Within DFT-r2SCAN, Mg$_3$Sc$_2$Hf$_3$O$_3$N$_5$ (space group P4/mmm) is found to have a ρ$_{calc}$ of 7.80 g/cm3, a cohesive energy of 6.40 eV per atom and a DOS at the Fermi level of 0.139 per eV per atom.
Within DFT-r2SCAN, GdWN3 (space group Pna21) is found to have a maximum on-site magnetic moment of 6.87 μ_B, a magnetization of 0.00 T and an energy of the lowest non-ferromagnetic order relative to the ferromagnetic state of -3 meV per magnetic atom.
Within DFT-r2SCAN, the (100) facet of CuHg$_2$Ga (space group I4/mcm) is found to have a surface energy per unit area of 0.4 J/m^2.
The (10$\bar{1}$2) facet of CaLaCu$_4$ (space group P6/mmm) was studied in DFT-r2SCAN, where its surface energy per unit area equals 0.9 J/m^2.
Within the study of adsorption in HSE06+D4 (starting from r2SCAN's structures), the (0001) facet of Na$_2$Mg$_3$W$_5$N$_{10}$ (space group R3m) is found to have a ΔE$_{ads}$ of Cl (HSE06-D4) of -1.53 eV.
Ba6BiAl(BO3)6(3-2-12) surface (space group R-3, No. 148) (against: Si) was studied in band alignment (HSE06, as a correction to r2SCAN+rVV10) (remark: about 0.6 eV more on a face of like energy), where its HSE06 conduction band offset relative to silicon equals 3.72 eV.
The (01$\bar{1}$1) facet of La$_5$Nd$_3$O$_{12}$ (space group P3m1) was studied in DFT-r2SCAN, where its surface energy per unit area equals 1.0 J/m^2.
Within r2SCAN+rVV10, NaMg$_2$InTe$_4$ (space group I$\bar{4}$2m) is found to have a mean atomic volume of 35 Å³ per atom.
Ni$_{16}$Pt$_{16}$Ge$_6$Si$_{24}$BAs (space group P1) was studied in DFT-r2SCAN, where its mean atomic volume equals 14 Å³ per atom.
Mg$_2$Cu$_3$Si (space group P4$_1$32) was studied in DFT-r2SCAN, where its shear modulus μ equals 69 GPa and its E-modulus equals 172 GPa.
silver bismuthate (AgBiO$_3$) (space group Im$\bar{3}$) was studied in DFT-r2SCAN, where its mean atomic volume equals 14 Å³ per atom. In the lab, AgBiO3 (R-3) shows a volume of 14.81 Å³/atom (diffraction).
Within r2SCAN+rVV10, Sr$_3$Nb$_4$Zn$_{10}$ (space group P$\bar{6}$m2) (remark: the magnetic order is undecided) is found to have a maximum on-site magnetic moment of 0.21 μ_B, a magnetization of 0.01 T, an abs(P(E$_F$)) of 5 % and an energy of the lowest non-ferromagnetic order relative to the ferromagnetic state of 1 meV per magnetic atom.
The (0001) surface of Cd3S2Cl2 (space group R-3m) was studied in band alignment in G0W0 (on r2SCAN's bands), where its IP (G0W0, most stable surface) equals 7.83 eV and its G0W0 electron affinity equals 5.16 eV.
K$_3$LiSi$_4$ (space group Pnma) was studied in DFT-HSE06, where its computed minimum direct band gap equals 2.04 eV.
The (103) surface of ZnIn2GeP4 (space group I-42m) was studied in r2SCAN+rVV10, where its surface energy per unit area equals 1.0 J/m^2.
Hf24(CN)CN29 (space group P1) was studied in r2SCANh, where its mean atomic volume equals 11 Å³ per atom.